DFT results

Q: What does DFT-LDA give for rock-salt LiCl (Fm-3m) (-1% biaxial strain in the (110) plane)?
A: The volume is 15.1 Å^3/atom.
Experimentally, unstrained LiCl (Fm-3m) has a volume of 17.00 Å³/atom (diffraction).

Q: What does DFT (PBEsol) give for trigonal Li2O4RhSc (P-3m1, no. 164)?
A: The volume is 11.9 Å^3/atom.

Q: What does revPBE give for rhombohedral Co3PdPt3 (R3, no. 146) (lattice fixed to that of Co3PdNi3)?
A: The mean density of states in a window of roughly ±0.2 eV centred on EF is 0.931 states/eV per atom, the spin polarization near the Fermi level is -41.69 % and the largest on-site spin moment is 1.751 μ_B.

Task: estimate the MS2 result for Ga5AlN4P2 (Cm).
Answer: volume 13.7 Å^3/atom

Task: estimate the DFT (PBEsol) result for trigonal InN2Sc (P3m1, no. 156).
Answer: mass density 5.274 g/cm³, mean nearest-neighbour (NN) spacing 2.111 angstrom, unit cell dimension a 3.535 angstrom, c 5.463 angstrom and mean bond length between the In site and its 4 nearest neighbours 2.157 angstrom

Task: estimate the rVV10 result for monoclinic MoReTe4 (Pm, no. 6) (remark: doubtful).
Answer: lattice angle β of the conventional cell 92.43 °

Q: What does WC give for cubic perovskite barium metatitanate (remark: doubtful: it includes the strain energy of another functional's geometry)?
A: The energy relative to the Amm2 phase is 3.63 meV/atom.

Q: What does DFT (PBEsol) give for rhombohedral cesium tribromogermanate?
A: The unit cell dimension a is 7.739 angstrom, the c is 9.555 angstrom, the mass density is 4.476 g/cm³, the mean nearest-neighbour (NN) spacing is 2.873 angstrom, the shortest bond length from Ge to its first coordination sphere is 2.623 angstrom and the maximum first-shell bond length around germanium is 2.869 angstrom.
Measurements on it find a = 7.899, c = 9.998 Å (powder X-ray diffraction).

Q: What does DFT (PBEsol) give for tetragonal perovskite lead(II) titanate (biaxially strained by +1.5% in the (100) plane, cell otherwise fixed)?
A: The lowest optical phonon frequency at Γ (imaginary shown as negative) is 85.17 1/cm.

Task: estimate the LAK result for rhombohedral AsGeRu6 (R-3m, no. 166).
Answer: mean density of states in a window of roughly ±0.2 eV centred on EF 1.125 states/eV per atom

Task: estimate the DFT (PBEsol) result for B1 lanthanum mononitride (biaxially strained by +3% in the (001) plane, cell otherwise fixed).
Answer: mean nearest-neighbour (NN) spacing 2.626 angstrom, shortest bond length from La to its first coordination sphere 2.626 angstrom and maximum first-shell bond length around lanthanum 2.704 angstrom

Q: What does LAK give for orthorhombic Bi2Ca (Cmcm, no. 63) (remark: doubtful)?
A: The mean density of states in a window of roughly ±0.2 eV centred on EF is 0.365 states/eV per atom.